First-principles data

At the HSE06 level, Zn2GaO2(BO3) in Pbam shows a volume of 9.6 Å³ per atom.
According to r2SCAN+rVV10, Ca₃La₂Ni₇ in P3̄m1 has a volume of 17.2 Å³ per atom.
At the r2SCAN+rVV10 level, Cd₃₁CmPTe₂₃S₈ in Cm shows a volume of 31.8 Å³ per atom.
According to r²SCAN, Ag₂UW₂O₁₀ in Pnma has a volume of 13.5 Å³ per atom. Measurements on it find a volume of 13.56 Å³/atom (diffraction).
According to r²SCAN, La₂₂YThOTe₄₆ in P1 has a volume of 32.6 Å³ per atom.
At the r2SCAN+U+rVV10 level, TlCu₂VO₅ in P4mm shows a volume of 14.4 Å³ per atom.
At the r²SCAN level, Cs4Li4Cu2Ga2Se5S3 in P1 shows a volume of 25.1 Å³ per atom.
At the r²SCAN level, CoAu₄Al₄ in Cmmm shows a volume of 15.8 Å³ per atom.
At the r2SCAN+rVV10 level, TlHo2(AsO4)3 in I41/a shows a volume of 11.4 Å³ per atom.
According to HSE06, BeGa2GeAs4 in I-42m has a volume of 21.3 Å³ per atom.
According to optB86b-vdW, BSF in P-3m1 has a volume of 13.9 Å³ per atom.
According to LDA, Hf₆Pd₁₆Al₇ in Fm3̄m has a volume of 15.2 Å³ per atom.